Q: What does HSE06@PBE give for the (010) Ta2O5 surface (Cmmm, no. 65) (19.7 Å thin film)?
A: The calculated smallest valence-to-conduction band gap at the same k-point is 3.866 eV.
Measurements on bulk Ta2O5 (Amm2) find a band gap of 4.0 eV (powder, diffuse reflectance).

Q: What does HSE06@PBE give for a nanosheet of CdCl2 (P-4m2, no. 115) (1 monolayer)?
A: The E_vac − E_CBM is 3.94 eV.

Task: estimate the vdW-DF-cx result for the (010) TiSi surface (Cmmm, no. 65) (8.4 Å thin film).
Answer: electronic DOS in a window of about ±0.2 eV centered on the Fermi energy 0.872 states/eV per atom

Q: What does MS2 give for the (11-20) GaAl2P3 surface (P3m1, no. 156) (3.9 Å thin film)?
A: The E_vac − E_CBM is 3.68 eV.

Q: What does DFT-PBE give for the (11-20) CdSiAs2 surface (R3m, no. 160) (8.3 Å thin film)?
A: The mean NN distance is 2.409 Å, the z_max − z_min of the slab's atomic positions is 7.559 Å and the shortest interatomic contact is 2.278 Å.

Q: What does DFT-PBE give for the (10-10) MgLiP surface (P-62m, no. 189) (17.0 Å thin film)?
A: The E_surf is 0.87 J m⁻².

Task: estimate the DFT-PBEsol result for the (11-20) ZnTlGaO4 surface (R3m, no. 160) (5.1 Å thin film).
Answer: E_surf 0.92 J m⁻²

Task: estimate the DFT-PBEsol result for Ta3NbN4 (C2, no. 5).
Answer: calculated band gap Eg 0.47 eV